Calculated properties

## Al2Pd4ScY [No. 187]
DFT-r2SCAN results
remark: metallic, and in good metals electrons carry most of the heat
bulk modulus divided by modulus of rigidity: 3.11
longitudinal wave velocity: 4.92 km/s
transverse acoustic velocity: 2.33 km/s
mean sound speed: 2.63 km/s
Debye temp.: 299 K
glass limit of κ_lat: 0.78 W/(m K)

## C18H15FO [No. 7]
r2SCAN with spin–orbit coupling results
valence-band spin splitting Δ_v: 0.00 meV
SOC-induced conduction-band spin splitting: 0.00 meV

## UTeCl9 [No. 2]
r2SCAN+rVV10 results
shortest Te–Cl bond length: 2.31 Å
shortest U–Cl bond length: 2.47 Å

## BaNaP3O9 [No. 19]
DFT-r2SCAN results
volume: 14.1 Å3/atom
expt.: volume = 14.02 Å³/atom (diffraction)